First-principles data

With PET-OMAD-S (machine-learned potential), we obtain for InAl3As2P2 [P3m1] (-0.5% uniaxial strain along [11-20]) a volume of 22.8 Å³ per atom.
With SevenNet-l3i5+D3(BJ) (machine-learned potential), we obtain for CCl3F3Si [C2/m, no. 12] a volume of 21.5 Å³ per atom. Experiment gives CCl3F3Si (C2/m) a volume of 21.24 Å³/atom (diffraction).
With OFR2, we obtain for BaLuMn2O6 [P4/mmm] a volume of 11.2 Å³ per atom.
Calculations on Ta4V5 [P-3m1, no. 164] with HSE06 (remark: doubtful: it relaxed to a cell whose proportions differ from the given one's by over 8%) yield a volume of 15.4 Å³ per atom.
With PBEsol, we obtain for β-Nb2C a volume of 13.7 Å³ per atom.
With HSE06, we obtain for TiNb6C2N5 [Imm2, no. 44] a volume of 10.5 Å³ per atom.
Calculations on Sr2Zn3Al5 [P-4m2, no. 115] (+3% biaxial strain parallel to (110)) with PBEsol yield a volume of 21.4 Å³ per atom.
With rev-vdW-DF2, we obtain for Se3Te2 [Cc] a volume of 34.7 Å³ per atom.